{"compound": "AsBrZn2", "space_group": "R3m, #160", "method": "PBE+D3(BJ)", "remark": "without LO-TO splitting", "highest phonon wavenumber at q = 0 (without LO–TO splitting) [1/cm]": 263}
{"compound": "SiCl3", "space_group": "C2/m", "system": "+6.75% shear strain between [010] and [100]", "method": "MACE-MPA-0+D3(BJ) (machine-learned potential)", "remark": "without LO-TO splitting", "highest phonon wavenumber at q = 0 (without LO–TO splitting) [1/cm]": 602}
{"compound": "SSn", "space_group": "P63mc, #186", "system": "same cell size and shape as PbS", "method": "r²SCAN+rVV10", "remark": "without LO-TO splitting", "highest phonon wavenumber at q = 0 (without LO–TO splitting) [1/cm]": 247}
{"compound": "AlMo6Pt", "space_group": "Pm-3, #200", "method": "EAM (force field)", "remark": "without LO-TO splitting", "highest phonon wavenumber at q = 0 (without LO–TO splitting) [1/cm]": 332}
{"compound": "InGaZnO4", "space_group": "R3m", "method": "SevenNet-l3i5 (machine-learned potential)", "remark": "without LO-TO splitting", "highest phonon wavenumber at q = 0 (without LO–TO splitting) [1/cm]": 600}
{"compound": "ordered HgSe0.5Te0.5", "space_group": "P3m1, #156", "method": "PET-OMat-S (machine-learned potential)", "remark": "without LO-TO splitting", "highest phonon wavenumber at q = 0 (without LO–TO splitting) [1/cm]": 146}
{"compound": "RhRu3", "space_group": "Pm-3m, #221", "method": "PET-MAD-S 1.6 (machine-learned potential)", "remark": "without LO-TO splitting", "highest phonon wavenumber at q = 0 (without LO–TO splitting) [1/cm]": 173}
{"compound": "MoSe2", "system": "nanosheet, same cell size and shape as MoS2", "method": "revPBE+SOC", "remark": "without LO-TO splitting", "highest phonon wavenumber at q = 0 (without LO–TO splitting) [1/cm]": 348}
{"compound": "Mo3Ni", "space_group": "Pm-3m, #221", "method": "EAM (force field)", "remark": "without LO-TO splitting", "highest phonon wavenumber at q = 0 (without LO–TO splitting) [1/cm]": 199}
{"compound": "CaC2-type C2La", "method": "GGA-PBEsol", "remark": "without LO-TO splitting", "highest phonon wavenumber at q = 0 (without LO–TO splitting) [1/cm]": 1653}
{"compound": "Al2PSb", "space_group": "R3m", "method": "LAK", "remark": "without LO-TO splitting", "highest phonon wavenumber at q = 0 (without LO–TO splitting) [1/cm]": 423}
{"compound": "Ba2O6PbTi", "space_group": "P4/mmm, #123", "method": "r²SCAN", "remark": "without LO-TO splitting", "highest phonon wavenumber at q = 0 (without LO–TO splitting) [1/cm]": 689}
{"compound": "O4TaY", "space_group": "Pmn21, #31", "method": "GGA-PBEsol", "remark": "without LO-TO splitting", "highest phonon wavenumber at q = 0 (without LO–TO splitting) [1/cm]": 953, "measured": "O4TaY (M fergusonite (monoclinic)): highest zone-centre phonon = 825 cm⁻¹ (Raman-active modes only, Raman spectroscopy)"}
{"compound": "B19 PdTi", "space_group": "Pmma, #51", "method": "r²SCAN", "remark": "without LO-TO splitting", "highest phonon wavenumber at q = 0 (without LO–TO splitting) [1/cm]": 247}
{"compound": "Pt2Se4Te2Ti", "space_group": "C2/m, #12", "method": "PET-OMat-S (machine-learned potential)", "remark": "doubtful: it relaxed to a cell whose proportions differ from the given one's by over 8%; without LO-TO splitting", "highest phonon wavenumber at q = 0 (without LO–TO splitting) [1/cm]": 221}
{"compound": "CdZn3O4", "space_group": "Imm2", "method": "SevenNet-0 (machine-learned potential)", "remark": "without LO-TO splitting", "highest phonon wavenumber at q = 0 (without LO–TO splitting) [1/cm]": 552}
{"compound": "Hf2O6SnSr", "space_group": "Amm2, #38", "method": "DFT-LDA", "remark": "without LO-TO splitting", "highest phonon wavenumber at q = 0 (without LO–TO splitting) [1/cm]": 801}
{"compound": "ordered Hf0.75Zr0.25O2", "space_group": "I-42m, #121", "method": "SevenNet-l3i5 (machine-learned potential)", "remark": "without LO-TO splitting", "highest phonon wavenumber at q = 0 (without LO–TO splitting) [1/cm]": 694}
{"compound": "InScO3", "space_group": "R-3", "system": "on the lattice of InGaO3", "method": "GGA-PBEsol", "remark": "without LO-TO splitting", "highest phonon wavenumber at q = 0 (without LO–TO splitting) [1/cm]": 699}
{"compound": "Ga2N7Sc5", "space_group": "C2/m, #12", "method": "SevenNet-l3i5 (machine-learned potential)", "remark": "without LO-TO splitting", "highest phonon wavenumber at q = 0 (without LO–TO splitting) [1/cm]": 650}
{"compound": "Be3HgS3Se", "space_group": "P3m1, #156", "method": "PET-OMat-S (machine-learned potential)", "remark": "without LO-TO splitting", "highest phonon wavenumber at q = 0 (without LO–TO splitting) [1/cm]": 599}
{"compound": "HfTaC2", "space_group": "P4/mmm", "method": "AM05", "remark": "without LO-TO splitting", "highest phonon wavenumber at q = 0 (without LO–TO splitting) [1/cm]": 648}
{"compound": "B31 NiSi", "system": "under an applied pressure of 5 GPa", "method": "GGA-PBEsol", "remark": "without LO-TO splitting", "highest phonon wavenumber at q = 0 (without LO–TO splitting) [1/cm]": 423, "measured": "NiSi (Pnma): highest zone-centre phonon = 398 cm⁻¹ (film, Raman scattering at room temperature)"}
{"compound": "rutile SnO2", "space_group": "P42/mnm", "system": "+2% biaxial strain in the (001) plane", "method": "SCAN", "remark": "without LO-TO splitting", "highest phonon wavenumber at q = 0 (without LO–TO splitting) [1/cm]": 745, "measured": "unstrained SnO2 (rutile, P42/mnm): highest zone-centre phonon = 779.2 cm⁻¹ (powder, Raman)"}
{"compound": "fluorite-type CoSi2", "space_group": "Fm-3m, #225", "system": "uniaxial ε_[111] = +1%, ε⊥ = 0", "method": "GFN1-xTB (tight binding)", "remark": "without LO-TO splitting", "highest phonon wavenumber at q = 0 (without LO–TO splitting) [1/cm]": 328}
{"compound": "wurtzite AlAs", "method": "PET-MAD-S 1.6 (machine-learned potential)", "remark": "without LO-TO splitting", "highest phonon wavenumber at q = 0 (without LO–TO splitting) [1/cm]": 368, "measured": "AlAs (zinc blende, F-43m): highest zone-centre phonon = 363 cm⁻¹ (Raman)"}
{"compound": "CoNi3Si8", "space_group": "Pmmm, #47", "method": "GFN1-xTB (tight binding)", "remark": "without LO-TO splitting", "highest phonon wavenumber at q = 0 (without LO–TO splitting) [1/cm]": 346}
{"compound": "GeSiO4", "space_group": "Cmmm", "system": "+1% uniaxial strain along [100]", "method": "GGA-PBE", "remark": "without LO-TO splitting", "highest phonon wavenumber at q = 0 (without LO–TO splitting) [1/cm]": 838}
{"compound": "TiW", "space_group": "Cmmm, #65", "method": "PET-MAD-S 1.6 (machine-learned potential)", "remark": "without LO-TO splitting", "highest phonon wavenumber at q = 0 (without LO–TO splitting) [1/cm]": 226}
{"compound": "ordered Sn0.25Ge0.5Si0.25O2", "space_group": "Immm, #71", "method": "SevenNet-0 (machine-learned potential)", "remark": "without LO-TO splitting", "highest phonon wavenumber at q = 0 (without LO–TO splitting) [1/cm]": 818}
{"compound": "C40 CrSi2", "system": "under an applied pressure of 4.5 GPa", "method": "r²SCAN", "remark": "without LO-TO splitting", "highest phonon wavenumber at q = 0 (without LO–TO splitting) [1/cm]": 506, "measured": "CrSi2 (P6222): highest zone-centre phonon = 456 cm⁻¹ (the highest Raman-active mode, at 295 K, by Raman spectroscopy, on a single crystal)"}
{"compound": "SrSiAs", "space_group": "R3", "method": "PET-OMAD-S (machine-learned potential)", "remark": "without LO-TO splitting", "highest phonon wavenumber at q = 0 (without LO–TO splitting) [1/cm]": 393}